IrCo₃Si₄ [R3] was studied in MACE-MPA-0 (machine-learned potential), where its cell volume per atom equals 11 Å³/atom.
Within PBEsol+U, SnSiO₄ [F4̄3m] is found to have a cell volume per atom of 22 Å³/atom.
Within PBE, Ge5Si3 [P3m1] (+3% biaxial strain in the (0001) plane) is found to have a cell volume per atom of 24 Å³/atom.
Within PET-OMat-S (machine-learned potential), Cu₃AsSe₃S [R3m] is found to have a cell volume per atom of 20 Å³/atom.
Within MACE-MPA-0 (machine-learned potential), ZrTaC2 [R-3m] (+2% uniaxial strain along [0001]) is found to have a cell volume per atom of 12 Å³/atom.
MnCoFe₆ [Pmm2] was studied in CHGNet 0.3.0 (machine-learned potential), where its cell volume per atom equals 10 Å³/atom.
MgZn2S3 [P3m1] was studied in MACE-MPA-0 (machine-learned potential), where its cell volume per atom equals 21 Å³/atom.
Within PBEsol, wurtzite cadmium(II) sulfide is found to have a cell volume per atom of 25 Å³/atom. Experimentally, it has a volume of 25.12 Å³/atom (diffraction).
Within PBEsol, InNaO [P4/mmm] ((001) biaxial strain, ε = +1%) is found to have a cell volume per atom of 17 Å³/atom.
lead zirconate titanate 50/50 (Pb₂ZrTiO₆) [R3m] was studied in BLYP, where its cell volume per atom equals 14 Å³/atom.
Within LDA, MgCdS₂ [R3̄m] is found to have a cell volume per atom of 18 Å³/atom.
Within PBE+D3(BJ), WMoTe₄ [Pm] ((001) biaxial strain, ε = +2%) is found to have a cell volume per atom of 25 Å³/atom.